When LaNi2P2 (space group I4/mmm) (at a pressure of 6 GPa) is calculated with DFT (r2SCAN), the a-axis lattice constant is 3.953 angstrom, the c-axis length is 9.442 angstrom, the mass density is 7.165 g/cm³, the average nearest-neighbor distance ⟨dNN⟩ is 2.431 angstrom and the mean distance d_avg of the 4 nearest atoms from the Ni site is 2.274 angstrom. Measurements on LaNi2P2 (I4/mmm) at ambient pressure find a = 4.014, c = 9.647 Å (room-temperature powder XRD).

When MgYAu2 (space group P63/mmc) is calculated with vdW-DF (remark: doubtful: it includes the strain energy of another functional's geometry), the ΔHf is -0.79 eV atom⁻¹.

We ran DFT (PBEsol) on Y2RuPdZn (space group Imm2) and found that its lowest zone-centre optic mode frequency (negative when imaginary) is 109.8 1/cm.

We ran DFT (r2SCAN) on zincblende manganese monotelluride and found that its largest normal-mode wavenumber at the simulation cell's Brillouin-zone center is 187.9 1/cm and its maximum site-projected spin moment is 4.642 Bohr magnetons. When MnTe (NiAs type, P63/mmc) is measured, the ordered moment is 5 μB (for Mn).

When CoN (space group F-43m) is calculated with PBEsol+DMFT, the largest persistent d-electron local moment in the paramagnet is 0.293 Bohr magnetons, the maximum equal-time d-shell moment is 1.639 Bohr magnetons and the quasiparticle mass enhancement 1/Z is 1.458.

When Sn3BiSbSe6 (space group P312) is calculated with HSEsol+SOC, the calculated bandgap energy is 0.00 eV.

When Si2CN4 (space group Aea2) is calculated with optB88-vdW, the calculated Eg (direct) is 4.515 eV.

When W3Ru (space group Pm-3m) is calculated with MS0, the electronic density of states near the Fermi level (within about 0.2 eV) is 0.898 states/eV per atom and the mean Fermi speed is 6.190 10⁵ m/s.